Task: estimate the CHGNet 0.3.0 (machine-learned potential) result for MnNbO₄ (space group P2/c) (remark: not the ground state).
Answer: V/N 11.5 Å³/atom

Task: estimate the SevenNet-0 (machine-learned potential) result for TaNb₅C₆ (space group P-6) ((0001) plane strained biaxially by -2%).
Answer: V/N 12.1 Å³/atom

Q: What does DFT (r2SCAN) give for face-centered cubic Pd?
A: The V/N is 15.0 Å³/atom.
In experiments on it, the volume is 14.75 Å³/atom (diffraction).

Task: estimate the DFT (r2SCAN) result for open-framework Si (Si24) (space group Cmcm).
Answer: Voigt–Reuss–Hill shear modulus 52.84 GPa, Hill Young's modulus EH 131.3 GPa, ν (Hill average) 0.242, Vickers hardness HV from an empirical formula 7.980 GPa and longitudinal acoustic velocity (polycrystalline average) 8.494 km s⁻¹
When Si (Fd-3m) is measured, the shear modulus is 65 GPa, the Vickers hardness is 11.7 GPa (175 g load) and the longitudinal speed of sound is 8600 m/s. When Si (phase not stated) is measured, the Young's modulus is 160 GPa (membrane material) and the Poisson's ratio is 0.22 (isotropic average).

Q: What does RPBE give for B1 NaBr (P = 6 GPa)?
A: The V/N is 23.7 Å³/atom.
Experimentally, NaBr (Fm-3m) at ambient pressure has a volume of 26.65 Å³/atom (305 K, diffraction).

Task: estimate the hybrid DFT (HSE06) result for a two-dimensional (2D) nanosheet of MoSeTe (biaxial in-plane strain ε = +1.5%) (remark: doubtful).
Answer: E_vac − E_CBM 4.33 eV

Q: What does DFT (PBEsol) give for ordered Ba₀.₅Sr₀.₅Hf₀.₅Ti₀.₅O₃ (space group P4/nmm)?
A: The elastic stiffness c33 is 345.8 GPa and the elastic stiffness c44 is 99.13 GPa.

Task: estimate the DFT (PBEsol) result for ordered Hf₀.₅Ti₀.₅B (space group Pmc2₁) (-1% strain applied along the [100] axis).
Answer: V/N 11.5 Å³/atom

Q: What does rev-vdW-DF2 give for Hf₃SSe₅ (space group R3)?
A: The hole conductivity effective mass (directional harmonic mean) is 0.303 m_e.

Task: estimate the DFT (r2SCAN) result for In₂AuSb₃ (space group Imm2).
Answer: E_f -0.06 eV atom⁻¹

Q: What does PBE+D3(BJ) give for BiTaC₂ (space group R3m) (remark: doubtful: the cell is unstable against strain in DFT)?
A: The elastic stiffness c11 is 203.8 GPa, the elastic stiffness c12 is 84.12 GPa, the elastic stiffness c13 is 17.21 GPa, the elastic stiffness c33 is 53.35 GPa and the elastic stiffness c44 is -13.41 GPa.

Q: What does DFT (PBEsol) give for PbSi₃C₂Ge₂ (space group Cm)?
A: The near-Fermi-level density of states (DOS, window half-width ≈ 0.2 eV) is 0.241 states/eV per atom.

Q: What does SevenNet-l3i5 (machine-learned potential) give for ordered Zr₀.₅Ti₀.₅O₂ (space group I-4m2) (uniaxially strained by +1% along [110], zero transverse strain)?
A: The strain energy per atom is 1.006 meV per atom and the axial stress under uniaxial loading (tensile positive) is 2.410 GPa.

Q: What does MACE-MPA-0 (machine-learned potential) give for TlTaO₄ (space group Cmc2₁) ((001) plane strained biaxially by +1.6%)?
A: The strain energy per atom is 5.095 meV per atom and the average in-plane stress (tensile positive) is 3.530 GPa.

Task: estimate the GFN1-xTB (tight binding) result for GeSi₅ (space group Cm) ((001) plane strained biaxially by -1.2%).
Answer: strain energy per atom 3.275 meV per atom and average in-plane stress (tensile positive) -1.851 GPa

Task: estimate the DFT (LDA) result for Cd₄NiSe₅ (space group R3m) (P = 2 GPa).
Answer: near-Fermi-level density of states (DOS, window half-width ≈ 0.2 eV) 0.299 states/eV per atom, spin polarisation in the vicinity of the Fermi level -7.47 % and largest atomic spin magnetic moment 0.551 Bohr magnetons